1. AlAsO₄ (#155): r2SCAN+rVV10 average volume per atom 17 Å³/atom [experimental value: AlAsO4 (P3121): volume 13.63 Å³/atom (293 K, diffraction)]
2. NbTc (#221): DFT (PBE) average volume per atom 16 Å³/atom
3. CeZrRe₄ (#164): DFT (PBE) average volume per atom 18 Å³/atom
4. KRuAs (#129): r2SCAN+rVV10 average volume per atom 23 Å³/atom
5. CuZr₃PS₄ (#10): r2SCAN meta-GGA average volume per atom 20 Å³/atom
6. RbGdO₂ (#166): r2SCAN meta-GGA average volume per atom 18 Å³/atom [experimental value: volume 17.79 Å³/atom (diffraction)]
7. Zr₂Ru₂PtGe₂ (#115), treated as non-magnetic: r2SCAN meta-GGA average volume per atom 17 Å³/atom
8. LuNiAl₄ (#63): r2SCAN meta-GGA average volume per atom 17 Å³/atom
9. BaAuH (#194): r2SCAN+rVV10 average volume per atom 22 Å³/atom
10. LiScRuGe (#216): r2SCAN meta-GGA average volume per atom 15 Å³/atom
11. LiNb3O3 (Pm-3m): r2SCAN meta-GGA average volume per atom 11 Å³/atom
12. Ga₅Ge₃Te₄ (#31): r2SCAN+rVV10 average volume per atom 27 Å³/atom
13. Ba₂Ir₃PtSn₄ (#129), treated as non-magnetic: DFT (PBE) average volume per atom 24 Å³/atom
14. Li₂PtAl (#216): r2SCAN+rVV10 average volume per atom 13 Å³/atom [experimental value: volume 13.47 Å³/atom (diffraction)]
15. Sr₄Al₆O₁₂Te (#217): r2SCAN meta-GGA average volume per atom 18 Å³/atom
16. HfPd₃ (#194): r2SCAN meta-GGA average volume per atom 16 Å³/atom
17. KThPt2 (Pmmn): r2SCAN meta-GGA average volume per atom 27 Å³/atom
18. La₃Ti₂N₆ (#139): r2SCAN meta-GGA average volume per atom 15 Å³/atom
19. Hf₂Ge₃Sb (#63): r2SCAN meta-GGA average volume per atom 19 Å³/atom
20. B19 TiPt: r2SCAN meta-GGA average volume per atom 15 Å³/atom [experimental value: TiPt (Pm-3m): volume 16.26 Å³/atom (diffraction)]
21. Ca2OsIr (Fm-3m), no spin: r2SCAN+rVV10 average volume per atom 19 Å³/atom
22. K₂ZnGeO₄ (#82): r2SCAN meta-GGA average volume per atom 15 Å³/atom
23. Ce₂N₂Te (#12): r2SCAN+rVV10 average volume per atom 20 Å³/atom
24. BaPd₂Sb₂ (#139): r2SCAN+rVV10 average volume per atom 25 Å³/atom